DFT results

Crystal  Space group  Case  experiment  Method  Remark  Result
Na (sodium)  P6_3/mmc  -  -  r2SCAN+D3(BJ)  -  average DOS within approximately ±0.2 eV of the Fermi level 0.445 states/eV per atom; mean Fermi velocity ⟨vF⟩ 11.02 10⁵ m/s
Al2 Ga1 In1 O6  R3  -  -  LDA  -  volume 9.6 Å3/atom
C1 Si3  R-3m  -  -  PBE  doubtful  average DOS within approximately ±0.4 eV of the Fermi level 0.186 states/eV per atom
Ge1 N2 O1 Si1  Cc  -  -  PBEsol  -  unit-cell parameter a 9.145 angstrom; lattice constant b 5.648 angstrom; unit-cell parameter c 4.992 angstrom; crystal density 3.728 g cm⁻³; average distance from each atom to its closest neighbor 1.699 angstrom; conventional unit cell angle β 90.73 degrees
Zn5S4Te  I-4m2  (100) surface, 7.8 Å film  -  HSEsol  -  ionization potential (IP) 5.62 eV
As5 Ga4 In2 P1  Pm  -  -  PBE  -  unit-cell parameter a 7.183 angstrom; lattice constant b 4.141 angstrom; unit-cell parameter c 10.13 angstrom; crystal density 5.035 g cm⁻³; average distance from each atom to its closest neighbor 2.482 angstrom; conventional unit cell angle β 90.09 degrees
β-gallium selenide  P6_3/mmc  sheet, 1-layer  GaSe (phase not stated): ionisation energy = 5.4 eV  PBE+D3(BJ)  -  ionization potential (IP) 5.86 eV
Ga1 In1 Te5  I-4  -  -  PBEsol  -  volume 31.5 Å3/atom
Al2TaNbO8  Cm  -  -  SevenNet-l3i5 (machine-learned potential)  -  volume 12.4 Å3/atom
Ga4SbAs3  P-43m  -  -  PBE  -  volume 25.3 Å3/atom
Al2AsSb  P3m1  (11-20) surface, 8.4 Å film  -  HSE06@PBE  -  calculated smallest valence-to-conduction band gap at the same k-point 1.896 eV
Al6 Nb1 Ta1(0 1 0)  C2/m  5.7 Å thick  -  MACE-MPA-0 (machine-learned potential)  -  surface energy per unit area 2.05 J/m^2
alpha-quartz silica  P3_121  neutral Li in an interstitial position, Si-rich case, periodic cell with 27 atoms  -  rSCAN  doubtful: it includes the strain energy of another functional's geometry  E_f 1.46 eV
Ga8 S5 Se1 Te2  P3m1  -  -  r2SCAN+D4  doubtful: it includes the strain energy of another functional's geometry  heat of formation -0.65 eV/atom
S7 Se1 W4  P3m1  Sb replacing Se, site fraction 1/4  -  r2SCAN+D3(BJ)  doubtful: the moment doesn't fit the electron count, so bands are partly filled on this k-mesh  cell spin magnetic moment 0.871 μ_B; maximum local spin moment 0.107 μ_B
AlB2-type niobium diboride(10-11)  -  12.5 Å thick  NbB2 (P6/mmm): work function = 3.65 eV (probably effective work function, thermionic emission)  r²SCAN  -  work function φ 4.33 eV
Mn2 P1 Sb1 Se6  -  sheet  -  HSEsol  -  magnetic moment 0.80 Bohr magnetons per atom
Al3 Ir2 Mn3  P-6m2  -  -  PBE  -  average DOS within approximately ±0.4 eV of the Fermi level 0.549 states/eV per atom; maximum local spin moment 3.306 μ_B
Mo1 Si4 Ti1  F222  -  -  PBEsol  -  average DOS within approximately ±0.4 eV of the Fermi level 0.374 states/eV per atom
MgSiO3 (magnesium metasilicate)  C2/m  (1 0 0) surface, 20.8 Å thick  -  rigid-ion Morse (force field)  -  surface energy per unit area 1.23 J/m^2
O4 Pd3 Sr1  Pm-3n  neutral missing Sr atom, simulation box of 32 atoms  -  PBEsol  -  average DOS within approximately ±0.4 eV of the Fermi level 0.499 states/eV per atom
wurtzite aluminum nitride  -  -  a = 3.11, c = 4.975 Å (hcp)  r²SCAN  -  unit-cell parameter a 3.105 angstrom; unit-cell parameter c 4.975 angstrom
HfSSe  -  neutral Hf vacancy (next to 1 S and 5 Se) in a sheet, 27-atom cell  -  HSE06  doubtful  ionization potential (IP) 6.49 eV
Ba1 Hf1 Zn2  P4/mmm  -  -  PBE  -  calculated band gap 0.00 eV
FeB-type manganese monoboride  -  -  volume = 8.58 Å³/atom (diffraction)  PBE  -  volume 8.3 Å3/atom
Mo1 S2 Se2 W1  Cm  -  -  vdW-DF  -  directionally averaged hole effective mass (harmonic mean) 0.754 m_e
C2 Hf3 N1(0 1 0)  Immm  4.6 Å thick  -  AM05  -  work function φ 2.63 eV
PbBr2 (lead bromide)  Cmce  sheet, layer count 4  -  HSE06@PBE  -  EA 4.05 eV
CrB-type ZrNi(0 1 0)  -  19.7 Å thick  -  PBEsol  -  surface energy per unit area 1.76 J/m^2
Ta1 W2  Fmmm  neutral H in an interstitial position, W-rich case, periodic cell with 36 atoms  -  r²SCAN  -  E_f 0.08 eV
HfO2  -  (101) film, about 9 Å thick, with S for the outermost O  -  PBEsol  -  EA 4.71 eV
Ca2Cu3O5  Immm  -  -  PBEsol  doubtful  average DOS within approximately ±0.4 eV of the Fermi level 0.412 states/eV per atom